Task: estimate the Boltzmann equation in r2SCAN result for orthorhombic GaMg<sub>2</sub>SbN<sub>4</sub> [Pmn2<sub>1</sub>].
Answer: share of the lattice thermal conductivity that is tunnelling between modes at 300 K by the Boltzmann equation in r2SCAN 0.32 %, ratio of the best direction's lattice thermal conductivity to the worst's at 300 K by the Boltzmann equation in r2SCAN 1.59, lattice thermal conductivity in its worst direction at 300 K by the Boltzmann equation in r2SCAN 48.17 W/(m K), mean width of the phonons, as a share of their frequency, at 300 K by the Boltzmann equation in r2SCAN 0.43 %, mean lattice thermal conductivity at 300 K by the Boltzmann equation in r2SCAN 62.74 W/(m K) and mean lattice thermal conductivity in r2SCAN at 300 K in grains of 20 nm 8.68 W/(m K)

Q: What does r²SCAN give for orthorhombic FeAs<sub>4</sub> [C222<sub>1</sub>]?
A: The magnetic moment is 0.00 μB per atom.

Task: estimate the HSE06 result for defect chalcopyrite Ga<sub>2</sub>ZnTe<sub>4</sub> (temperature: 300, grain: 1).
Answer: lattice thermal conductivity in its best direction at 300 K by the Boltzmann equation in HSE06 5.98 W/(m K), mean lattice thermal conductivity with one isotope of each element at 300 K by the Boltzmann equation in HSE06 5.37 W/(m K), share of the heat-carrying phonons' scattering that is by four-phonon collisions at 300 K by the Boltzmann equation in HSE06 8.8 %, free path beyond which half of the heat is carried at 300 K by the Boltzmann equation in HSE06 93.9 nm, lattice thermal conductivity along a at 300 K by the Boltzmann equation in HSE06 4.89 W/(m K) and lattice thermal conductivity along b at 300 K by the Boltzmann equation in HSE06 4.89 W/(m K)

Q: What does HSE06 with independent particles, at long wavelengths give for rhombohedral MoYF<sub>6</sub> [R-3]?
A: The long-wave birefringence by independent particles on HSE06's bands is 0.002 and the long-wave refractive index by independent particles on HSE06's bands is 1.44.

Task: estimate the strained cells' levels (r2SCAN, without spin-orbit coupling) result for Ba2GaGeP [P21/m].
Answer: electrons' deformation potential 1.6 eV

Task: estimate the HSE06 result for CsRe3O6F10 [P-1].
Answer: calculated band gap 4.98 eV

Task: estimate the r2SCAN+U result for CrVMoO7 [P-1].
Answer: shear modulus 30 GPa and Young's modulus 82 GPa

Task: estimate the PBEsol result for tetragonal La<sub>4</sub>SbTe<sub>7</sub> [P-4m2].
Answer: calculated band gap 0.00 eV

Task: estimate the r2SCAN+rVV10, averaged at 300 K result for orthorhombic SnAg<sub>2</sub>Se<sub>2</sub>S [Cmc2<sub>1</sub>].
Answer: mean hole mass 1.44 mₑ

Q: What does r²SCAN give for rhombohedral Ce₂FeRu₃ [R-3m, #166]?
A: The magnetic moment is 0.00 μB per atom.

Task: estimate the HSE06 result for orthorhombic Cu<sub>2</sub>SiO<sub>3</sub> [Cmc2<sub>1</sub>] (temperature: 300).
Answer: lattice thermal conductivity along c at 300 K by the Boltzmann equation in HSE06 3.29 W/(m K)

Task: estimate the strained cells' levels (r2SCAN, without spin-orbit coupling) result for orthorhombic BeY<sub>2</sub>O<sub>4</sub> [Pnma].
Answer: electrons' deformation potential 3.1 eV

Q: What does r2SCAN, from the Fermi surface give for orthorhombic NiSrAs<sub>2</sub> [Cmcm]?
A: The mean plasma frequency is 3.81 eV.

Q: What does Boltzmann equation in r2SCAN, with Sc's mass set to 300 give for orthorhombic ScNaCl<sub>4</sub> [Pbcn] (temperature: 300, grain: 20, mass of: Sc, mass: 300.0)?
A: The mean lattice thermal conductivity at 300 K by the Boltzmann equation in r2SCAN, with one element's mass changed is 0.64 W/(m K), the lattice thermal conductivity in its best direction at 300 K by the Boltzmann equation in r2SCAN, with one element's mass changed is 0.85 W/(m K), the lattice thermal conductivity in its worst direction at 300 K by the Boltzmann equation in r2SCAN, with one element's mass changed is 0.50 W/(m K), the ratio of the best direction's lattice thermal conductivity to the worst's at 300 K by the Boltzmann equation in r2SCAN, with one element's mass changed is 1.69, the mean lattice thermal conductivity with one isotope of each element at 300 K by the Boltzmann equation in r2SCAN, with one element's mass changed is 0.64 W/(m K) and the mean width of the phonons, as a share of their frequency, at 300 K by the Boltzmann equation in r2SCAN, with one element's mass changed is 6.49 %.

Q: What does r²SCAN give for cubic CuPt<sub>7</sub> [Fm-3m]?
A: The ratio of the second-greatest to the greatest of the three principal plasma energies is 1, the share of sunlight that a flat surface absorbs is 20 %, the transmittance of daylight through a film 10 nm thick is 19 %, the plasmonic quality −ε1/ε2 at 532 nm is 1.13, the reflectance at 532 nm is 75 % and the contrast of the reflectance between polarisations at 532 nm is 0 points.

Q: What does r2SCAN with the coupling to phonons give for Sc3GeSe2 [Immm]?
A: The Sommerfeld coefficient γ in r2SCAN, with any correction for spin-orbit coupling is 5.44 mJ/(mol K²).

Q: What does AMSET (on HSE06's bands) give for cubic ScCoTe [F-43m]?
A: The mobility of electrons in the photodiode is 96.9 cm²/(V s) and the mobility of holes in the photodiode is 192.8 cm²/(V s).

Q: What does r²SCAN give for tetragonal GaMg<sub>2</sub>CuSe<sub>4</sub> [I-4]?
A: The shear modulus is 23 GPa and the Young's modulus is 60 GPa.

Q: What does r²SCAN give for Na2HgSnS4 [I-4]?
A: The volume is 27.0 Å³ per atom.

Q: What does a fit to the RPA's screening (on r2SCAN's bands) give for triclinic KAsO<sub>3</sub> [P-1]?
A: The inverse range of the screening is 1.32 Å⁻¹.

Q: What does r2SCAN, for the best-conducting or the mean polarisation give for A15 Mo3Sn [Pm-3n] (remark: above a zero of ε1 at 1.19 eV that is too damped to count)?
A: The energy of the lowest plasmon for the best-conducting or the mean polarisation is 21.16 eV.

Q: What does r²SCAN give for trigonal Ga<sub>2</sub>AgSc<sub>3</sub>(11-20) [P-3m1]?
A: The surface energy is 1.28 J/m².

Q: What does strained cells' levels (r2SCAN, without spin-orbit coupling) give for 1T-HfS2 [P-3m1]?
A: The electrons' deformation potential is 3.5 eV.

Q: What does HSE06 give for monoclinic VTiCrSe<sub>4</sub> [Cm]?
A: The calculated least direct gap is 1.38 eV.

Q: What does r²SCAN give for monoclinic Ga<sub>3</sub>RuZr<sub>2</sub>(001) [Cm]?
A: The surface energy is 1.55 J/m².

Q: What does r2SCAN+rVV10 give for trigonal ordered ZnSe<sub>0.8</sub>S<sub>0.2</sub> [P3m1]?
A: The shear modulus is 30 GPa and the Young's modulus is 79 GPa.

Q: What does r²SCAN give for hexagonal Tc<sub>3</sub>ReY<sub>2</sub> [P6<sub>3</sub>/mmc]?
A: The volume is 18.4 Å³ per atom.

Task: estimate the r2SCAN+rVV10 result for orthorhombic KNdC<sub>2</sub>O<sub>6</sub> [Pmn2<sub>1</sub>] (remark: 4f moments left out).
Answer: magnetic moment 0.00 μB per atom

Task: estimate the r2SCAN with independent particles and HSE06's gap result for triclinic InSe<sub>3</sub> [P1].
Answer: spread of the onset of absorption between polarisations 0.55 eV, electronic permittivity by independent particles 8.43, limiting solar efficiency of a film 500 nm thick 23.7 % and absorption coefficient at 589 nm 4.47 per μm

Q: What does r²SCAN give for trigonal Pd<sub>12</sub>Ba<sub>2</sub>As<sub>7</sub> [P-3]?
A: The magnetic moment is 0.00 μB per atom.

Q: What does r²SCAN give for rhombohedral Bi<sub>6</sub>PbO<sub>12</sub>(21-31) [R-3]?
A: The ionization energy is 5.42 eV.

Q: What does r²SCAN give for AuCu3-type Sn<sub>3</sub>Yb?
A: The volume is 25.7 Å³ per atom.
Measurements on it find a volume of 25.68 Å³/atom (diffraction).